DFT-PBEsol run on marcasite FeS2 in Pnnm finished: formation energy = -0.71 eV per atom; vs expt.: formation enthalpy -169.4 kJ/mol (marcasite, 298 K)
LAK run on CsKSn2P2 in P3m1, 2 + 2 superlattice finished: formation energy = -0.42 eV per atom
DFT-PBEsol run on Ga2CO in R3m finished: computed band gap = 0.00 eV
DFT-PBEsol run on millerite (nickel monosulfide) in R3m finished: density of states within about 0.4 eV of the Fermi level = 0.516 states/eV per atom
DFT-PBEsol run on Zn2AuNi in P4/mmm (remark: doubtful: it includes the strain energy of another functional's geometry) finished: formation energy = -0.21 eV per atom
DFT-PBE run on Mg2TeSe in P4/nmm, (2,2) superlattice finished: formation energy = -0.99 eV per atom
DFT-PBEsol run on In2AlGaSb2As2 in Pm, 1 + 1 superlattice finished: volume = 28.6 Å³ per atom
vdW-DF-C09 run on LiSbS2 in P4/mmm finished: volume = 20.1 Å³ per atom
PET-OMat-S (machine-learned potential) run on GaAlIn2N4 in Cm, (1,1) superlattice finished: volume = 13.5 Å³ per atom
DFT-PBE run on SnHfSrBaO6 in F-43m, (1,1) superlattice (remark: doubtful) finished: hole mass (harmonic mean over directions) = 1.213 m_e
DFT-PBEsol run on Ga3InAs2P2 in Pm finished: mean distance from P to its 4 nearest neighbours = 2.418 Å
LDA (VWN) run on titanium(IV) sulfide, two-dimensional (2D) nanosheet, 2L, θ = 0°, S aligned over a deeper S atom (remark: doubtful) finished: density of states within about 0.2 eV of the Fermi level = 0.161 states/eV per atom
DFT (LDA) run on indium monoselenide, two-dimensional (2D) nanosheet finished: electron affinity = 4.77 eV
DFT (LDA) run on ZrHfSeSTe2 in Pm, (2,2) superlattice finished: volume = 24.8 Å³ per atom
MEAM (force field) run on FeCo in P-6m2 finished: volume = 11.4 Å³ per atom; vs expt.: FeCo (Pm-3m): volume 11.66 Å³/atom (diffraction)
PBE+D3(BJ) run on GaInTe2, two-dimensional (2D) nanosheet, 180°-twisted bilayer with Te in the hollow position finished: binding energy of the two layers = 0.314 J/m²
DFT (LDA) run on B1 hafnium mononitride finished: formation energy = -2.19 eV per atom; vs expt.: formation enthalpy -88.2 kcal/mol (B1, 298 K)
DFT-PBEsol run on Fe4AlZr in F-43m, (1,1) superlattice finished: density = 7.400 g/cm³, mean distance to the nearest neighbour = 2.510 Å, lattice constant a = 6.743 Å, mean distance from Zr to its 16 nearest neighbours = 2.828 Å, mean distance from Al to its 16 nearest neighbours = 2.825 Å
DFT-PBEsol run on Ni4PtPdFe2 in Pmm2, (1,1) superlattice finished: formation energy = -0.09 eV per atom
PET-OMAD-S (machine-learned potential) run on W2Ta2TiZr in Pmma, (1,1) superlattice finished: shear modulus (Hill average) = 63.12 GPa, Young's modulus (Hill average) = 170.1 GPa
DFT (LDA) run on zirconium(IV) sulfide, two-dimensional (2D) nanosheet finished: formation energy = -1.63 eV per atom
DFT-PBE run on TiW2 in Fmmm finished: formation energy = -0.02 eV per atom
PET-OMat-S+D3(BJ) (machine-learned potential) run on α-beryllium chloride in Ibam finished: volume = 21.9 Å³ per atom; vs expt.: volume 22.58 Å³/atom (diffraction)
r²SCAN+D3(BJ) run on TiSeS in P3m1, (3,3) superlattice (remark: doubtful) finished: density of states within about 0.4 eV of the Fermi level = 0.199 states/eV per atom
DFT-HSE06 run on molybdenum ditelluride, two-dimensional (2D) nanosheet finished: computed band gap = 1.65 eV
DFT-PBEsol run on VLi2SeS in Cmm2, (2,2) superlattice finished: computed band gap = 0.00 eV
vdW-DF-cx run on γ-titanium aluminide in P4/mmm, (1,1) superlattice finished: resistivity times mean free path, ρλ (along c) = 10.31 10⁻¹⁶ Ω m²
HSEsol run on PbSb2Te4, sheet, two layers, parallel, Te over Sb finished: computed band gap = 0.74 eV
LAK run on GaInS2, two-dimensional (2D) nanosheet (remark: doubtful) finished: electron affinity = 4.15 eV
DFT-PBE run on Ta2Nb2C2TeS in Pmm2, 1 + 1 superlattice finished: computed band gap = 0.00 eV
SevenNet-l3i5 (machine-learned potential) run on NbTaSrLi2O7 in P4/mmm, (2,2) superlattice finished: shear modulus (Hill average) = 67.31 GPa, Young's modulus (Hill average) = 167.4 GPa
DFT-PBE run on molybdenum diselenide, two-dimensional (2D) nanosheet, bilayer, parallel stacking, Se over Se finished: electron affinity = 3.89 eV